Fe3Ni4 (C2/m), -3% biaxial strain in the (100) plane | DFT-PBE | volume: 10.9 Å³/atom
niobium zirconium oxide NbZrO₄ (P4̄m2, No. 115), +1.2% biaxial strain in the (001) plane | SevenNet-0 (machine-learned potential) | volume: 11.6 Å³/atom
AlAsGaSb (R3m, No. 160), -2% uniaxial strain along [0001] | PET-OMat-S (machine-learned potential) | volume: 26.4 Å³/atom
cubic sodium tetrathioantimonate | MACE-MPA-0 (machine-learned potential) | volume: 24.0 Å³/atom; vs expt.: Na3SbS4 (P-421c): volume 23.39 Å³/atom (diffraction)